Computed values

[r²SCAN+rVV10] ordered Al2Se1.5S1.5 in P1: volume = 23.1 Å³ per atom
[DFT (r2SCAN)] C1 Ga1 Lu1 O1 in R-3m: volume = 13.0 Å³ per atom
[rVV10] ordered CrSe1.5S0.5 in Cm (remark: doubtful): bulk modulus = 40 GPa
[PET-OMat-S (machine-learned potential)] Ni1 Ru1 W2 in Pmm2, +2% axial strain in the [001] direction: volume = 14.4 Å³ per atom
[optB88-vdW] Tl3Cd2Cl7 in I4/mmm: volume = 29.9 Å³ per atom
[DFT (r2SCAN)] As1 Au1 Sr1 in P6_3/mmc: shear modulus (Hill average) = 36.78 GPa, Young's modulus (Hill average) = 92.50 GPa, elastic constant C11 = 149.3 GPa, elastic constant C12 = 60.90 GPa, elastic constant C13 = 26.36 GPa, elastic constant C33 = 83.50 GPa
[hybrid DFT (HSE06)] Pb6 S2 Se3 Te1 in C2/m: theoretical band gap = 0.62 eV
[DFT-PBEsol] Ca2 Ga1 Li3 in Cm: formation energy = -0.15 eV per atom
[PET-OMAD-S (machine-learned potential)] zinc-blende aluminum arsenide in F-43m: volume = 22.9 Å³ per atom [measured: volume 22.67 Å³/atom (diffraction)]
[HSE06+D3(BJ)] F6 N1 O2 Pd1 in Cmmm, at a pressure of 1.5 GPa (remark: doubtful): theoretical band gap = 1.28 eV
[SevenNet-l3i5 (machine-learned potential)] Fe7 Pd1 in R-3m: bulk modulus = 231 GPa
[vdW-DF-C09] Al1 Ga1 N3 Sc1 in I4mm, +1.6% axial strain in the [001] direction: volume = 10.0 Å³ per atom
[DFT (r2SCAN)] C1 O6 Sr2 W1 in P-1: formation energy = -1.81 eV per atom
[DFT (r2SCAN)] Hg3 Se4 Te2 Zn3 in Cm, at a pressure of 2 GPa: lowest optical phonon at the zone centre (negative if imaginary) = 12.74 cm⁻¹
[DFT (r2SCAN)] Rh2 Ru1 Zn1 in Cmmm (remark: without LO-TO splitting): highest zone-center phonon frequency = 241 cm⁻¹
[hybrid DFT (HSE06)] Pb3Si5Ge8 in R3m, on the lattice of Sn3Si5Ge8: density of states within about 0.4 eV of the Fermi level = 0.090 states/eV per atom